DFT results

mercury zinc sulfide HgZnS<sub>2</sub> [P3m1] / PBEsol+D3(BJ) (remark: doubtful: it includes the strain energy of another functional's geometry) / formation energy from the elements: -0.5 eV/atom
NbSiAs [P4/nmm], -2% biaxial strain in the (110) plane / SG4 / electronic DOS in a window of about ±0.2 eV centered on the Fermi energy: 0.190 states/eV per atom / E<sub>strain</sub>: 18.37 meV per atom / ⟨σ<sub>∥</sub>⟩ (tension positive): -9.480 GPa
BaAgSbSe3 [P21/m] / LDA (remark: doubtful: it includes the strain energy of another functional's geometry) / formation energy from the elements: -0.8 eV/atom
cesium magnesium hydride Cs<sub>2</sub>MgH<sub>4</sub> [I4/mmm], +0.8% uniaxial strain along [100] / SevenNet-l3i5+D3(BJ) (machine-learned potential) / E<sub>strain</sub>: 0.151 meV per atom / uniaxial stress (tension positive): 0.318 GPa
sudovikovite (platinum(IV) selenide), +1.5% shear strain between [11-20] and [0001] / rVV10 (remark: without LO-TO splitting) / highest-frequency Γ mode without LO–TO splitting: 206 1/cm
Zr-Pd-In compound ZrPdIn<sub>5</sub> [P4/mmm] / r²SCAN+SOC / electronic DOS in a window of about ±0.2 eV centered on the Fermi energy: 0.403 states/eV per atom
dysprosium platinum silicide DyPtSi<sub>3</sub> [I4mm] / LDA+U / electronic DOS in a window of about ±0.2 eV centered on the Fermi energy: 1.130 states/eV per atom / spin polarization near E<sub>F</sub>: -75.95 % / largest local magnetic moment (spin contribution): 4.282 Bohr magnetons
GeSi3 [Pmma], +1% uniaxial strain along [100] / SevenNet-l3i5 (machine-learned potential) / atomic volume: 21 Å3/atom
PbLaAgSeTe<sub>2</sub> [Cmcm] / PBEsol (remark: without LO-TO splitting) / highest-frequency Γ mode without LO–TO splitting: 152 1/cm
BaYAuTe3 [P21/m] / PBEsol / density: 7.039 g cm⁻³ / average nearest-neighbor distance: 2.979 Å / lattice constant a: 8.964 Å / b-axis lattice constant: 4.410 Å / β (conventional cell): 105.3 degrees / average Y-site bond length (6 nearest neighbors): 3.052 Å
silver aluminum oxide [I-42d] / vdW-DF / calculated band gap: 0.9 eV; vs measured: AgAlO2 (Pna21): band gap 2.95 eV (powder)
cesium lithium indium chloride Cs<sub>2</sub>LiInCl<sub>6</sub> [P-3m1], +1.5% uniaxial strain along [1-100], other dimensions held / TASK / calculated min. direct gap: 5.327 eV
Ti<sub>3</sub>CN<sub>2</sub> [Immm] / PET-OMat-S (machine-learned potential) (remark: without LO-TO splitting) / highest-frequency Γ mode without LO–TO splitting: 650 1/cm
Cs2Li2OIBr [I4mm] / MACE-MPA-0 (machine-learned potential) / lowest q = 0 optical phonon frequency ν<sub>opt</sub> (minus sign if imaginary): -320.1 1/cm
Ag-Pt-Ni-Zn compound AgPtNiZn [I-4m2], on the lattice of MgPtNiZn / r²SCAN / average nearest-neighbor distance: 2.633 Å / average Ag-site bond length (12 nearest neighbors): 2.696 Å
yttrium aluminum nitride YAlN<sub>2</sub> [P3m1] / MVS / calculated min. direct gap: 3.193 eV
MgIn<sub>2</sub>SiO<sub>6</sub> [R3] / WC / atomic volume: 11 Å3/atom
MgYNO [P4/mmm] / MACE-MPA-0 (machine-learned potential) / lowest q = 0 optical phonon frequency ν<sub>opt</sub> (minus sign if imaginary): -112.2 1/cm
Cd<sub>5</sub>STe<sub>4</sub> [I-4] / r²SCAN (remark: without LO-TO splitting) / highest-frequency Γ mode without LO–TO splitting: 252 1/cm
lithium silver silicide LiAg<sub>2</sub>Si [Fm-3m] / WC / atomic volume: 15 Å3/atom
V-Pd compound V<sub>8</sub>Pd [I4/mmm], at 4.5 GPa / r²SCAN+SOC / calculated band gap: 0.0 eV
Hf-Ag compound HfAg<sub>5</sub> [P4/mmm] / LDA / electronic DOS in a window of about ±0.2 eV centered on the Fermi energy: 0.502 states/eV per atom
LiTiNO [Pmmn] / MACE-MPA-0+D3(BJ) (machine-learned potential) / atomic volume: 9 Å3/atom
manganese(II) pyroarsenate [C2/m] / HSE06 (remark: not the ground state) / atomic volume: 13 Å3/atom; vs measured: volume 12.57 Å³/atom (295 K, diffraction)